First-principles data

| Crystal | Space group | Case | Functional | Atomic volume [A^3/atom] | experiment |
|---|---|---|---|---|---|
| B2 AlRu | Pm-3m, No. 221 | - | MS2 | 13 | volume 13.39 Å³/atom (diffraction) |
| Co6NiGe | P-6m2, No. 187 | biaxial ε_∥ = +1.5%, (0001) plane | PBEsol | 11 | - |